IrPt3Si4 (Pm) | DFT-LDA | volume 14.4 Å^3/atom
Al2LuO6Ti (P4/mmm) | DFT (PBE) | N(E) within ~0.2 eV of EF 0.308 states/eV per atom | spin polarization ratio near the Fermi energy 100 % | highest spin magnetic moment among all atomic sites 0.985 Bohr magnetons
Dy2Hf2O7 pyrochlore, under uniaxial strain of +1.5% in the [110] direction | PET-OMat-S (machine-learned potential) | volume 13.2 Å^3/atom
Ba2CaMoO6 (I4/m) | vdW-DF-C09 | second-order elastic constant C33 232.6 GPa | second-order elastic constant C44 6.50 GPa | polycrystalline Poisson's ratio ν (Hill average) 0.385
Be3Cd3SSe5 (P3m1), biaxially strained by -4.5% in the (0001) plane | DFT (PBE) | a-axis length 3.771 angstrom | c-axis length 20.55 angstrom | theoretical density 5.191 g/cm^3 | average nearest-neighbor distance 2.322 angstrom | shortest bond length from Se to its first coordination sphere 2.202 angstrom | maximum distance from Se to its first-shell neighbors 2.624 angstrom
MoO6Tl2 (P-31m) | DFT (PBEsol) | hole eff. mass (directional harmonic avg.) 1.257 m_e | modulus of rigidity (Hill average) 55.99 GPa | Young's modulus (Voigt–Reuss–Hill average) 150.7 GPa | second-order elastic constant C11 256.0 GPa | second-order elastic constant C12 135.4 GPa
AlInO3 (R-3c) | PW91 (remark: without LO-TO splitting) | highest Γ-point phonon frequency 693 cm^-1
KLaO6Ru2 (I-42m) | DFT (PBEsol) (remark: doubtful) | formation energy per atom -1.78 eV per atom
Al2InN8Sb5 (I-4m2) | DFT (PBEsol) | volume 15.5 Å^3/atom
BiCs2F6In (Fm-3m) | DFT (PBEsol) | conduction-band effective mass 0.40 m_e
Al4PAs2Sb (Pmm2) | GFN1-xTB (tight binding) | volume 22.3 Å^3/atom
Pt3Ta2Se8 (Pbam), -3% biaxial strain in the (001) plane | DFT (PBEsol) | a-axis length 10.53 angstrom | b 14.58 angstrom | c-axis length 3.587 angstrom | theoretical density 9.527 g/cm^3 | average nearest-neighbor distance 2.468 angstrom | shortest bond length from Pt to its first coordination sphere 2.408 angstrom
ordered Ta0.5Nb0.5N (P-6) | r²SCAN+rVV10+SOC | formation energy per atom -1.41 eV per atom
ordered LiTa0.5Nb0.5O3 (R3), biaxially strained by +2% in the (0001) plane | HSE06@PBE | theoretical Eg 5.39 eV
MnMoP2 (P-3m1), keeping the CrMnP2 lattice | DFT (PBE) | average nearest-neighbor distance 2.282 angstrom | mean distance d_avg of the 6 nearest atoms from the Mo site 2.410 angstrom
Pb2SeTe2Zn (P3m1) | revTPSS | hole eff. mass (directional harmonic avg.) 0.574 m_e
GeSi5W3 (Imm2) | DFT (PBE) | theoretical Eg 0.00 eV
Br10ClIRb12 (C2/m), under 3 GPa | AM05 (remark: doubtful) | hole eff. mass (directional harmonic avg.) 1.103 m_e
Ga2InN3 (P63mc) | PET-OMat-S (machine-learned potential) | volume 13.2 Å^3/atom
HgS (P63mc), under uniaxial strain of +1% in the [11-20] direction | DFT (PBEsol) | mean strain normal to the load axis -0.382 %
In3S2SbSe4 (Cm) | PBE+D3(BJ) | a-axis length 6.907 angstrom | b 3.919 angstrom | c-axis length 18.56 angstrom | theoretical density 5.596 g/cm^3 | average nearest-neighbor distance 2.655 angstrom | angle between the a and c axes of the conventional cell 90.42 °
ordered Mg0.6Zn0.4S (C2/m) | MACE-MPA-0 (machine-learned potential) | volume 17.2 Å^3/atom
ordered W0.5Mo0.5O3 (Pm), under uniaxial strain of +1.2% in the [010] direction | rVV10 | maximum distance from Mo to its first-shell neighbors 2.118 angstrom | mean strain normal to the load axis -0.597 %
ScBiAl2O6 (P-3m1) | r2SCAN meta-GGA | hole eff. mass (directional harmonic avg.) 1.332 m_e
CaGa2P2 (P63/mmc), biaxially strained by +0.8% in the (0001) plane | DFT (PBE) (remark: without LO-TO splitting) | highest Γ-point phonon frequency 310 cm^-1
F6NaP (Fm-3m) | AM05 (remark: doubtful) | hole eff. mass (directional harmonic avg.) 6.364 m_e
O2Sn (P42/nmc) | DFT (PBEsol) | theoretical density 7.362 g/cm^3 | average nearest-neighbor distance 2.029 angstrom | a-axis length 3.552 angstrom | c-axis length 5.389 angstrom | mean distance d_avg of the 4 nearest atoms from the Sn site 2.029 angstrom [measured: O2Sn (P42/mnm): density = 7 g/cm³ (288 to 298 K)]
P3Sn (R-3m) | PET-OMat-S (machine-learned potential) | volume 21.5 Å^3/atom [measured: volume = 20.65 Å³/atom (diffraction)]
Al2O6ScY (P-3m1) | MACE-MPA-0 (machine-learned potential) | volume 11.3 Å^3/atom
ordered W0.5Mo0.5Se2, two-dimensional structure, +2.4% uniaxial strain along the shortest lattice vector, other dimensions fixed | GFN1-xTB (tight binding) (remark: without LO-TO splitting) | highest Γ-point phonon frequency 304 cm^-1
Mo12Pt2AgAl (P2/m), -3% biaxial strain in the (010) plane | MACE-MPA-0 (machine-learned potential) | elastic strain energy 45.67 meV/atom | direction-averaged in-plane stress σip (positive for tension) -16.61 GPa
LaSi2Zn3 (P6/mmm) | DFT (PBEsol) | volume 17.6 Å^3/atom